{"compound": "As4S3O", "space_group": "P1", "system": "+3% biaxial strain in the (001) plane", "method": "N12-SX", "theoretical minimum vertical band gap [eV]": 1.120}
{"compound": "AlNbO4", "space_group": "P2/c", "method": "AM05", "mean atomic volume [Å3/atom]": 10}
{"compound": "Fe3Ni3Zn2C2", "space_group": "Fmmm", "method": "DFT-PBEsol", "DOS within ~0.4 eV of EF [states/eV per atom]": 0.742, "electron spin polarization in an energy window around EF [%]": -29.61, "isotropic shear modulus μ (Hill approximation) [GPa]": 101.7, "isotropic Young's modulus in the Voigt–Reuss–Hill (VRH) scheme [GPa]": 264.9, "frequency of the highest optical mode at Γ in the computed cell [1/cm]": 828.8, "maximum site-projected spin moment [Bohr magnetons]": 1.427}
{"compound": "NiIr5", "space_group": "P-6m2", "system": "on the lattice of NiCu5", "method": "DFT-PBEsol", "DOS within ~0.2 eV of EF [states/eV per atom]": 0.955, "direction-averaged Drude plasma frequency [eV]": 8.775, "ħω_p,ab [eV]": 9.214, "c-axis unscreened plasma energy [eV]": 7.824, "ρ0λ averaged over transport directions [10⁻¹⁶ Ω m²]": 4.396, "ρ0λ within the basal plane [10⁻¹⁶ Ω m²]": 4.276}
{"compound": "chalcopyrite-type ZnSiP2", "system": "-3% uniaxial strain along [110]", "method": "HSE12s", "theoretical energy band gap [eV]": 2.0, "experiment": "unstrained ZnSiP2 (I-42d): band gap 2.14 eV (124 K, pseudodirect or indirect, weak, E perpendicular to c, possibly defect-related, absorption)"}
{"compound": "K2SF4Cl2", "space_group": "I4/m", "method": "DFT-HSE06", "mean atomic volume [Å3/atom]": 22}
{"compound": "ordered Al0.5In0.5O", "space_group": "I4mm", "system": "-2% uniaxial strain along [110]", "method": "DFT-PBEsol", "softest optical mode frequency at q = 0 (negative if unstable) [1/cm]": 196.8, "mean clamped-ion dielectric constant": 4.920, "directionally averaged long-wavelength refractive index": 2.218}
{"compound": "CoMoN2", "space_group": "P63mc", "method": "AM05", "magnetic moment [μ_B/atom]": 0.2}
{"compound": "BaTeSe2", "space_group": "P4mm", "system": "-1% biaxial strain in the (001) plane", "method": "DFT-PBEsol", "softest optical mode frequency at q = 0 (negative if unstable) [1/cm]": 25.70}
{"compound": "TaNiSi", "space_group": "F-43m", "system": "+1% biaxial strain in the (001) plane", "method": "DFT-r2SCAN", "mean atomic volume [Å3/atom]": 15}
{"compound": "Ag2InGaO4", "space_group": "P-3m1", "method": "DFT-r2SCAN", "remark": "doubtful", "softest optical mode frequency at q = 0 (negative if unstable) [1/cm]": 27.87}
{"compound": "SrPdGe3", "space_group": "I4mm", "method": "DFT-r2SCAN", "crystal density [g/cc]": 6.616, "average nearest-neighbor distance ⟨dNN⟩ [Å]": 2.677, "a-axis lattice constant [Å]": 4.498, "unit-cell parameter c [Å]": 10.22, "mean Pd-site bond distance (CN = 5) [Å]": 2.513, "experiment": "a = 4.468 Å (X-ray powder diffraction)"}